First-principles data

D022 Pt3V (I4/mmm, tetragonal) ((100)-plane biaxial strain: +3%) was studied in DFT-r2SCAN, where its volume equals 15.1 Å³/atom. Experimentally, unstrained Pt3V (I4/mmm) has a volume of 14.58 Å³/atom (diffraction). Within r2SCAN+D3(BJ), tetragonal F4O2Rb2Te (I4/m, tetragonal) is found to have a lowest optical phonon at the zone centre (negative if imaginary) of 44.56 cm⁻¹, a mean electronic relative permittivity of 2.162, a long-wavelength refractive index (mean over directions) of 1.470 and a birefringence (extraordinary less ordinary index) of 0.043. Within DFT-HSE06, cubic La4O (Pm-3m, cubic) ((110)-plane biaxial strain: -0.8%) is found to have a lowest optical phonon at the zone centre (negative if imaginary) of 72.54 cm⁻¹. Within MACE-MPA-0 (machine-learned potential), monoclinic CuLi5O4 (C2/m, monoclinic) ((100)-plane biaxial strain: -1%) is found to have a lowest optical phonon at the zone centre (negative if imaginary) of 242.3 cm⁻¹. orthorhombic Ge3IrSr (Fmm2, orthorhombic) was studied in r2SCAN+SOC, where its density of states within about 0.4 eV of the Fermi level equals 0.357 states/eV per atom. Within DFT-HSE06, Cd3ZnSe4 (I-42m) is found to have a volume of 27.4 Å³/atom. Within DFT-HSE06, tetragonal RuTa3 (P4/mmm, tetragonal) is found to have a volume of 16.8 Å³/atom. HfZrCN (P-6m2) was studied in DFT-HSE06 (remark: doubtful: it includes the strain energy of another functional's geometry), where its formation energy equals -1.28 eV/atom.